We ran GGA-PBE on monoclinic ZrWO5 (Cc, No. 9) and found that its electron effective mass is 1.20 m_e.
We ran WC on the (100) surface of Y2Si3N4O3 (P-421m) (3.8 Å film) and found that its calculated E_gap is 2.69 eV.
We ran GGA-PBE on the point defect Fe(Ni) in MnP-type nickel monosilicide (6.25% Fe substitution) and found that its length of lattice vector a is 5.213 Å, its b is 3.289 Å, its lattice constant c is 5.692 Å, its mean distance between the dopant and its 10 nearest neighbours is 2.477 Å and its ΔV_atom/V_atom is -0.165 %.
We ran LDA on a (001) slab of stishovite (silica) (film 6.7 angstroms in thickness) and found that its surface energy γ is 3.53 J/m². As measured, SiO2 (amorphous) has a mean surface energy of 0.26 J/m² (296 K, total surface energy, anhydrous, heat of solution).
We ran MACE-MPA-0 (machine-learned potential) on hexagonal Zn3CdTe4 (P6_3mc, No. 186) and found that its mixing enthalpy with respect to P63mc CdTe and P63mc ZnTe is 6.673 meV per atom.
When rhombohedral AlInO3 (R3c, No. 161) is calculated with r²SCAN+D3(BJ)-ATM, the calculated max. energy gap near E_F is 3.166 eV and the calculated energy gap between occupied and unoccupied states is 3.166 eV.
We ran PBE+D3(BJ) on a 2D form of hexagonal gallium(II) sulfide (layer count 3) and found that its calculated E_g (direct) is 2.018 eV. Experiment gives bulk GaS (P63/mmc) a smallest direct gap of 3.05 eV.
We ran GGA-PBE on cubic Si4GeC3 (P-43m, No. 215) and found that its mixing enthalpy with respect to F-43m SiGe and F-43m SiC is 407.7 meV per atom.
When a (11-20) slab of hexagonal CdPb (P-6m2, No. 187) (film 8.5 angstroms in thickness) is calculated with WC (remark: doubtful), the density of states within about 0.2 eV of the Fermi energy is 0.487 states/eV per atom.
We ran r²SCAN on a (001) film of SrS (about 9 Å thick, with Ba for the outermost Sr) and found that its electron affinity is 1.37 eV.
We ran optB86b-vdW on the point defect Si(Al) in cubic AlN (aluminum nitride) (Fm-3m, No. 225) (1-in-16 replacement) (remark: doubtful: the moment doesn't fit the electron count, so bands are partly filled on this k-mesh) and found that its net magnetic moment of the simulation cell (spin only) is 0.573 Bohr magnetons and its largest single-site spin moment (m_max) is 0.188 Bohr magnetons.
When cubic Ba2HfZrO6 (Fm-3m, No. 225) is calculated with HSE06@PBE, the calculated max. energy gap near E_F is 5.207 eV and the calculated energy gap between occupied and unoccupied states is 5.207 eV.
We ran LDA on a (10-10) slab of hexagonal Mg10CdPb (P-62m, No. 189) (film 14.3 angstroms in thickness) (remark: doubtful) and found that its density of states within about 0.2 eV of the Fermi energy is 0.394 states/eV per atom.
When a (0001) slab of trigonal NiSi2 (nickel disilicide) (P-3m1, No. 164) (film 5.3 angstroms in thickness) is calculated with SevenNet-l3i5 (machine-learned potential), the surface energy γ is 1.41 J/m².
When the neutral point defect Va(In) (site 2 of 2) in trigonal InGaAlN3 (P3m1, No. 156) (36-atom supercell) is calculated with HSE (remark: doubtful), the calculated max. energy gap near E_F is 0.568 eV.
When cubic Al3Zn (Pm-3m, No. 221) is calculated with GGA-PBEsol, the density of states within about 0.2 eV of the Fermi energy is 0.367 states/eV per atom and the ⟨v_F⟩ is 14.62 10⁵ m/s.
We ran GGA-PBE on tetragonal InGaAl2N4 (I-4, No. 82) and found that its formation energy from the elements is -0.75 eV atom⁻¹.
When a (111) slab of cubic barium fluoride (Fm-3m, No. 225) (film 7.2 angstroms in thickness) is calculated with HSE06@PBE, the electron affinity is 0.98 eV.
We ran GGA-PBEsol on a (100) slab of tetragonal RuCuAl4 (I422, No. 97) (film 11.9 angstroms in thickness) and found that its density of states within about 0.2 eV of the Fermi energy is 0.514 states/eV per atom.
We ran GGA-PBEsol on a (110) slab of tetragonal Mn2CoNi (P4/mmm, No. 123) (film 8.1 angstroms in thickness) and found that its net magnetic moment μ is 2.04 μB per atom.
We ran GGA-PBEsol on tetragonal TaTe4 (tantalum tetratelluride) (P4/mcc, No. 124) and found that its length of lattice vector a is 6.488 Å, its lattice constant c is 6.773 Å, its calculated density is 8.053 g/cm³, its average nearest-neighbour interatomic distance is 2.861 Å and its average distance between Ta and its 8 nearest neighbours is 2.861 Å. In experiments on it, a = 6.515, c = 6.811 Å (X-ray diffraction).
When trigonal ZrTa5C6 (P-3m1, No. 164) is calculated with PET-MAD-S 1.6 (machine-learned potential), the shear modulus (VRH average) is 146.4 GPa, the modulus of elasticity (Hill average) is 367.6 GPa, the C11 is 440.4 GPa, the C12 is 137.9 GPa, the C13 is 181.7 GPa and the C33 is 369.3 GPa.
We ran SevenNet-l3i5 (machine-learned potential) on monoclinic InGaAl3As5 (Cm, No. 8) and found that its shear sound speed (polycrystalline) is 2.620 km s⁻¹ and its Debye temperature (elastic) is 298.2 K.
We ran LDA on tetragonal LaY2BiSe4 (P4/mmm, No. 123) and found that its atomic volume is 25.2 A^3/atom.
When zincblende zinc sulfide is calculated with LDA, the atomic volume is 18.7 A^3/atom. Measurements on it find a volume of 20.51 Å³/atom (diffraction).
We ran WC on the point defect Cu(Cd) in trigonal CdZn2S3 (P3m1, No. 156) (1-in-4 replacement) and found that its ΔE_sub is 1.12 eV.
When orthorhombic CoCuO4 (Cmmm, No. 65) is calculated with GGA-PBEsol, the density of states within about 0.4 eV of the Fermi energy is 0.748 states/eV per atom, the spin polarisation near the Fermi level is -16.39 % and the largest single-site spin moment (m_max) is 0.912 Bohr magnetons.
When a (010) slab of orthorhombic NbMo (Cmmm, No. 65) (film 11.5 angstroms in thickness) is calculated with AM05, the E_vac − E_F is 4.06 eV.
When 4H-tin disulfide (P6_3mc, No. 186) is calculated with r²SCAN+rVV10, the calculated max. energy gap near E_F is 1.573 eV and the calculated energy gap between occupied and unoccupied states is 1.573 eV. Experimentally, it has a band gap of 2.22 eV (4-layer polytype, optical absorption).
We ran GGA-PBE on β-copper(I) tetraiodomercurate(II) and found that its formation energy from the elements is -0.34 eV atom⁻¹.
We ran GGA-PBEsol on tetragonal KNaIn2Te4 (I422, No. 97) and found that its electron effective mass is 0.23 m_e.
When zincblende cadmium selenide is calculated with bond-order (force field), the atomic volume is 27.6 A^3/atom. In experiments on CdSe (P63mc), the volume is 28.05 Å³/atom (diffraction).